Simulation summary

* NaBa(CO3)F in P-6m2: r2SCAN meta-GGA volumetric mass density 3.98 g/cm³, E_hull (compound itself excluded from the hull) 30 meV per atom, cohesion energy 5.44 eV/atom
* LiGe2N3 in Imm2: HSE06 hybrid DFT calculated band gap 3.21 eV [experiment: LiGe2N3 (Cmc21): optical gap = 3.9 eV (at room temperature, by diffuse reflectance, on a powder)]
* HfZr2Sb3 in Cmcm: r2SCAN meta-GGA atomic volume 23.5 A^3/atom
* BaPb3S4 in Pm-3m: r2SCAN+rVV10 volumetric mass density 6.61 g/cm³, E_hull (compound itself excluded from the hull) 17 meV per atom, cohesion energy 4.06 eV/atom
* La2Ni2I in P63/mmc: r2SCAN+rVV10 frequency of the lowest-lying optic mode at the zone centre -38 cm⁻¹, highest Γ-point phonon frequency without LO–TO splitting 219 cm⁻¹
* B3PS2 in R3m: r2SCAN+rVV10 electron DOS mass 2.97 mₑ, electron effective mass in the lightest direction 0.29 mₑ, electron effective mass in the heaviest direction 3.37 mₑ, splitting between the lowest and next conduction bands at the conduction band minimum 0.83 eV, hole DOS mass 0.80 mₑ, effective hole mass m_h* along the direction of smallest mass 0.24 mₑ
* Rb3AuPb4 in Imm2: r2SCAN with spin-orbit coupling proportion of conduction band edge spin polarization along one axis, r2SCAN meta-GGA 100 %, CBM spin splitting (r2SCAN) 109 meV, r²SCAN VB-edge uniaxial spin fraction 99 %, VBM spin splitting (r2SCAN) 190 meV, r²SCAN conduction-band-edge Rashba constant 0.78 eV Å
* MgSO4 in Cmcm: r2SCAN meta-GGA atomic volume 11.0 A^3/atom [experiment: volume = 11.03 Å³/atom (300 K, diffraction)]
* NaPF6 in Fm-3m: r2SCAN+rVV10 (remark: without LO-TO splitting) highest phonon wavenumber at q = 0 (without LO–TO splitting) 823 cm⁻¹
* ZnGeF6 in R-3: r2SCAN meta-GGA magnetization M 0.00 μB/atom
* D022 TaPd3: r2SCAN, for the best-conducting or the mean polarisation energy of the lowest-lying plasmon mode for the most conducting or the mean polarization 9.92 eV
* NaSrSb in Pnma: HSE06 hybrid DFT calculated smallest direct band-gap energy E_g,dir 1.75 eV, volumetric mass density 4.02 g/cm³, E_hull (compound itself excluded from the hull) 7 meV per atom
* Sc(CN2)F in C2/m: HSE06 hybrid DFT low-frequency dielectric constant 7.8
* Sr3Cu2S2F4 in I4/mmm: the Bethe-Salpeter equation (on r2SCAN's bands) lowest singlet exciton binding energy from the Bethe–Salpeter equation 0.426 eV, energy separation from S_1 to the first bright excitonic state 0.000 meV, total oscillator strength of the lowest bright exciton 0.68 per nm³, E(S_1) − E(T_1) 45.1 meV
* Ba3In2WO9 in P-3m1: a calculation of effective masses (r2SCAN on HSE06's structure, without spin-orbit coupling) vertical energy spacing from the valence band edge to the next band below 0.00 eV, minimum interband spacing to the next-higher band over near-edge electron states 0.09 eV, smallest energy separation to the next band among states near the valence band maximum 0.00 eV
* HB4O5F3 in Pc: HSE06 hybrid DFT calculated band gap 9.87 eV
* KCaRhH6 in F-43m: DFT-LDA atomic volume 11.0 A^3/atom
* MgWO4 in C2/m: an optimally tuned hybrid with spin-orbit coupling calculated band gap 6.18 eV [experiment: MgWO4 (wolframite, P2/c): band gap = 4.06 eV (direct, optical absorption)]
* Ti2V2AlC2N in P63/mmc: r2SCAN meta-GGA formation energy from the elements -1.07 eV/atom
* SrCd4 in I4/mmm: r2SCAN meta-GGA atomic volume 26.8 A^3/atom
* BaMg2PbSn in P4/nmm, wavelength: 633, thickness: 10: r2SCAN+rVV10 CIE b* -7, C* 7, fraction of incident solar radiation absorbed by a flat surface 48 %, light transmittance τ_v of a layer of thickness 10 nm under daylight illumination 22 %, width of the energy window where the principal components of Re ε differ in sign 0.84 eV, polarization contrast in reflectance at 633 nm 16 points
* KSnF3 in R3c: r2SCAN+rVV10 formation energy from the elements -2.70 eV/atom
* La3Cd5Zn in P-62m: r2SCAN meta-GGA formation energy from the elements -0.40 eV/atom
* ZrMnAs in P-62m: r2SCAN, from the Fermi surface average unscreened plasma frequency 2.18 eV